Computed values

With HSE, we obtain for Ge₃Si₂Sn in Pmn2₁, orthorhombic a theoretical band gap E_g of 0.93 eV.
Calculations on a neutral N vacancy (site 2 of 8) in GeSi2N4 in Pm (28-atom cell) with LDA yield a total spin moment per cell of 0.939 μB and a highest spin magnetic moment among all atomic sites of 0.162 μB.
With r²SCAN, we obtain for indium-site silver (Ag_In) in CInTi₂ in P6₃/mmc, hexagonal (Ag doping level: 12.5%) a density of states within about 0.4 eV of the Fermi energy of 0.418 states/eV per atom.
With vdW-DF-cx, we obtain for BaCuGaP₂(100) in I4̄m2, tetragonal (7.9-Å-thick slab) a valence band maximum below the vacuum level of 3.76 eV.
Calculations on WMo3Se2Te6 in Pm with PBE+D3(BJ) yield an atomic volume of 23.3 Å³ per atom.
With GGA-PBEsol, we obtain for orthorhombic CuSe₂(010) (12.5-Å-thick slab) a work function Φ of 5.19 eV.
Calculations on C₂SiW in R3m, rhombohedral with PET-OMAD-S (machine-learned potential) (remark: without LO-TO splitting) yield a maximum zone-center phonon frequency (no LO-TO splitting) of 771 cm^-1.
Calculations on AgLaOS(100) in P4/nmm, tetragonal (4.1-Å-thick slab) with GGA-PBE yield a theoretical minimum direct energy gap of 1.444 eV.
With r²SCAN, we obtain for a neutral molybdenum vacancy (V_Mo) in ordered W₀.₅Mo₀.₅N in Pmm2, orthorhombic (32 atoms/cell) a density of states within about 0.4 eV of the Fermi energy of 0.446 states/eV per atom.
Calculations on nitrogen-site phosphorus (P_N) (next to 3 Al and 1 Ga) in ordered Ga₀.₅Al₀.₅N in P3m1, trigonal (substitution level 1/18) with r²SCAN yield a theoretical maximum bandgap in the neighbourhood of the Fermi energy of 2.780 eV and a theoretical HOMO-LUMO gap of 2.780 eV.
Calculations on ordered Zr₀.₅Ti₀.₅O₂(001) in C2/m, monoclinic (12.9-Å-thick slab) with GGA-PBEsol yield a surface formation energy of 1.21 J m⁻².
Calculations on selenium-site bromine (Br_Se) (site 1 of 2) in Bi₃SeTe₂ in P3m1, trigonal (substitution level 1/6) with LDA (remark: doubtful) yield a total spin moment per cell of 0.000 μB and a highest spin magnetic moment among all atomic sites of 0.000 μB.
Calculations on NiAs-type CrTe(101̄0) (7.0-Å-thick slab) with GGA-PBEsol yield a work function Φ of 4.53 eV.
With GGA-PBEsol, we obtain for boron-site carbon (C_B) (site 1 of 2) in As₃B₂Ga in P3m1, trigonal (substitution level 1/8) (remark: doubtful) a total spin moment per cell of 0.328 μB and a highest spin magnetic moment among all atomic sites of 0.045 μB.
Calculations on thallium-site tin (Sn_Tl) in Li₃Te₃Tl in Pm3̄m, cubic (substitution level 1/4) with GGA-PBEsol (remark: doubtful) yield a substitution energy of -0.89 eV.
Calculations on a neutral Al vacancy in Al2NP in R-3m (28-atom cell, from the pure elements) with PET-OMAD-S (machine-learned potential) yield an energy of formation of -0.85 eV.
With GGA-PBEsol, we obtain for a neutral nitrogen vacancy (V_N) (next to 2 Al, 3 In and 1 Sc) in AlIn₃N₇Sc₃ in Cm, monoclinic (28 atoms per supercell, pure elements as reference) an energy of formation of 2.49 eV.
Calculations on FeHf₂NiO₆ in R3, rhombohedral with GGA-PBE yield a net magnetization of 0.60 Bohr magnetons per atom.
With PBE+D3(BJ), we obtain for a (001) film of Cu (about 11 Å thick) (remark: doubtful) a density of states within about 0.2 eV of the Fermi energy of 0.290 states/eV per atom.
With r²SCAN, we obtain for Al₃Co₂(100) in C2/m, monoclinic (7.4-Å-thick slab) a theoretical band gap E_g of 0.00 eV.
With PET-OMat-S (machine-learned potential), we obtain for NiSi(010) in Pmmn, orthorhombic (11.4-Å-thick slab) a surface formation energy of 1.66 J m⁻².
With CHGNet 0.3.0+D3(BJ) (machine-learned potential), we obtain for AlSb(110) in F4̄3m, cubic (13.1-Å-thick slab) a surface formation energy of 0.53 J m⁻².
With GGA-PBEsol, we obtain for a neutral germanium vacancy (V_Ge) (site 2 of 2) in AuGe₄K₃ in Pmmn, orthorhombic (32 atoms per supercell, pure elements as reference) (remark: doubtful) an energy of formation of 1.57 eV.
With PBE+U, we obtain for Li2CuMoWO8 in P1 (remark: doubtful: it includes the strain energy of another functional's geometry) an enthalpy of mixing ΔH_mix from the P1̄ end members Li₂CuW₂O₈ and Li₂CuMo₂O₈ of 1.656 meV/atom.
Calculations on ordered AlP₀.₂₅Sb₀.₂₅As₀.₅ in Cm, monoclinic with LDA yield a m_h* (harmonic average over directions) of 0.224 m_0.
Calculations on CoNiPt₂ in Pmmm, orthorhombic with GGA-PBE yield a density of states within about 0.2 eV of the Fermi energy of 1.178 states/eV per atom, a mean magnitude of the group velocity on the Fermi surface of 3.053 10⁵ m/s, a degree of spin polarisation around E_F of -57.38 %, a G_VRH of 102.8 GPa, a VRH-averaged elastic modulus E of 266.7 GPa and a highest spin magnetic moment among all atomic sites of 1.951 μB.
With HSEsol, we obtain for a neutral H interstitial in GaSe in P-6m2 (32-atom cell) (remark: doubtful) a total spin moment per cell of 0.500 μB and a highest spin magnetic moment among all atomic sites of 0.123 μB.
With GGA-PBE, we obtain for the (100) surface of LaYV2O8 in I-4m2 (7.3 Å film) (remark: doubtful: it includes the strain energy of another functional's geometry) a surface formation energy of 0.41 J m⁻².
With GGA-PBE, we obtain for a neutral Sn-on-Se antisite in rock-salt SnSe in Fm-3m (32-atom cell, Sn-rich) (remark: doubtful) an energy of formation of 0.84 eV.
With RPBE, we obtain for a (111)-oriented film of H₂Sr (t ≈ 10 Å, outermost H atoms replaced with Br) an electron affinity of 4.31 eV.
Calculations on O₃ScY in R3c, rhombohedral with GGA-PBE (remark: doubtful) yield an atomic volume of 13.1 Å³ per atom.
Calculations on Ga₃Pt₂ in P3̄m1, trigonal with PET-OMAD-S (machine-learned potential) yield an atomic volume of 16.3 Å³ per atom. When it is measured, the volume is 15.95 Å³/atom (diffraction).